Calculated properties

## rhombohedral NbGe2Sb [R3m, no. 160], using the VGe2Sb cell parameters
DFT-PBE results
DOS near E_F (about ±0.2 eV): 0.531 states/eV per atom
average v_F: 3.599 10⁵ m/s

## monoclinic In5AlP2As4 [Pm, no. 6]
vdW-DF2 results
remark: doubtful: it includes the strain energy of another functional's geometry
enthalpy of formation: -0.26 eV atom⁻¹

## tetragonal Sn2ZnO3 [P4/nmm, no. 129]
DFT (LDA) results
enthalpy of formation: -1.33 eV atom⁻¹

## rosiaite-type nickel antimonate [P-31m, no. 162]
DFT-PBEsol results
mass density: 6.492 g/cm3
average nearest-neighbor distance: 2.018 angstrom
lattice parameter a: 5.184 angstrom
lattice parameter c: 4.376 angstrom
average distance from the Sb site to its 6 nearest neighbors: 2.007 angstrom
experimental value: a = 5.076, c = 4.533 Å (powder XRD)

## γ-Fe2SiO4 [Fd-3m], -1.5% biaxial strain in the (001) plane
DFT-PBE results
mass density: 4.892 g/cm3
average nearest-neighbor distance: 1.784 angstrom
smallest first-neighbour distance of silicon: 1.656 angstrom
longest Si–X distance (X = first-shell neighbor): 1.656 angstrom
lattice strain perpendicular to the (001) planes: 1.462 %
experimental value: unstrained Fe2SiO4 (γ (spinel), Fd-3m): density 4.849 g/cm³ (296 K, X-ray diffraction)

## hexagonal silica [P6522, no. 179], uniaxial [0001] strain of +0.75%
non-SCC DFTB (tight binding) results
strain energy E_s: 0.275 meV per atom
σ_uniaxial (tensile > 0): 0.693 GPa

## rhombohedral LaBiAl2O6 [R32, no. 155]
r2SCAN+D3(BJ)-ATM results
enthalpy of formation: -2.97 eV atom⁻¹

## fcc copper
DFT-PBEsol results
average nearest-neighbor distance: 2.516 angstrom
lattice parameter a: 3.558 angstrom
average distance from the Cu site to its 12 nearest neighbors: 2.516 angstrom
experimental value: a = 3.615 Å (ccp)

## FePt [R-3m]
DFT-PBEsol results
mass density: 15.31 g/cm3
average nearest-neighbor distance: 2.665 angstrom
lattice parameter a: 2.695 angstrom
lattice parameter c: 12.98 angstrom
d_min(Pt–any atom): 2.665 angstrom
experimental value: FePt (P4/mmm): density 15.5 g/cm³ (equiatomic permanent-magnet alloy)

## monoclinic CuInBr4 [P2/m, no. 10]
PBE+D3(BJ) results
enthalpy of formation: -0.78 eV atom⁻¹

## orthorhombic titanium orthosilicate [Cmmm, no. 65], biaxially strained by +1% in the (010) plane
DFT-PBE results
hole effective mass m_h* harmonically averaged over directions: 1.877 m_0
strain energy E_s: 4.146 meV per atom
⟨σ_∥⟩ (tension positive): 6.921 GPa

## tetragonal LiTl3Ga3Bi [P4mm, no. 99]
revPBE+D3(BJ) results
remark: doubtful: it includes the strain energy of another functional's geometry
enthalpy of formation: -0.06 eV atom⁻¹

## cubic Pd3Fe [Fm-3m, no. 225]
DFT-PBE results
total magnetic moment per atom: 1.01 Bohr magnetons per atom
experimental value: Pd3Fe (Pm-3m): saturation moment per atom 1.1 μB (magnetic induction)

## In2SeS, 2D sheet, uniaxial strain of +1.2% parallel to the shortest primitive vector
PBE+D3 results
remark: doubtful
CBM depth below vacuum: 4.65 eV

## β-silicon nitride [P63/m, no. 176], biaxially strained by -1% in the (0001) plane
GFN1-xTB (tight binding) results
hole effective mass m_h* harmonically averaged over directions: 1.655 m_0
strain energy E_s: 2.914 meV per atom
⟨σ_∥⟩ (tension positive): -4.162 GPa

## spinel Ni3O4, external pressure of 8 GPa
DFT-PBEsol results
DOS near E_F (about ±0.4 eV): 0.504 states/eV per atom